ordered LiMgAs$_{0.5}$P$_{0.5}$ (space group P$\bar{4}$m2, No. 115), periodic 1/1 multilayer / r2SCAN meta-GGA / volume 18.6 Å³ per atom
Zr$_2$PtPd (space group Cmmm, No. 65) / DFT (PBEsol) / volume 18.0 Å³ per atom
CsIrS2 (space group P63/mmc) / DFT-LDA / volume 21.0 Å³ per atom
SrAl$_2$Te$_4$ (space group I422, No. 97) / SevenNet-0 (machine-learned potential) / volume 34.1 Å³ per atom
Sr$_3$CaS$_3$O (space group Amm2, No. 38) / MS-PBEl / volume 25.7 Å³ per atom
Hg3ZnS2Te2 (space group Pmm2) / PET-MAD-S 1.6 (machine-learned potential) / volume 28.7 Å³ per atom
SnGeSeTe (space group P4mm), at 3 GPa / r2SCAN meta-GGA (remark: doubtful: the cells may differ in a second way, such as a distortion that only some of them made, so their differences needn't come from the stated change) / volume 26.6 Å³ per atom
Al$_3$BP$_3$As (space group Pmm2, No. 25) / r2SCAN+D3(BJ) / volume 18.5 Å³ per atom
AuGaTe2 (space group I-42d) / HSE06 hybrid DFT / volume 29.9 Å³ per atom
ordered In$_{0.25}$Ga$_{0.75}$Sb$_{0.5}$As$_{0.5}$ (space group Pm, No. 6) / MACE-MPA-0+D3(BJ) (machine-learned potential) / volume 27.2 Å³ per atom
CrAs$_2$ (space group C2/m, No. 12) / r2SCAN meta-GGA / volume 15.1 Å³ per atom
ThOHCl (space group R$\bar{3}$m, No. 166) / DFT-LDA / volume 16.0 Å³ per atom
ordered Ba$_{0.5}$Sr$_{0.5}$Te (space group R$\bar{3}$m, No. 166) / r2SCAN meta-GGA / volume 40.8 Å³ per atom
Z phase (NbCrN), +2% uniaxial deformation along [001] / DFT-LDA / volume 10.8 Å³ per atom; vs measured: unstrained NbCrN (P4/nmm): volume = 11.36 Å³/atom (diffraction)
TaPt$_2$Cu (space group I4/mmm, No. 139) / EAM (force field) (remark: doubtful: it relaxed to a cell whose proportions differ from the given one's by over 8%) / volume 14.6 Å³ per atom
YScAg3 (space group Cmcm) / r2SCAN meta-GGA / volume 20.8 Å³ per atom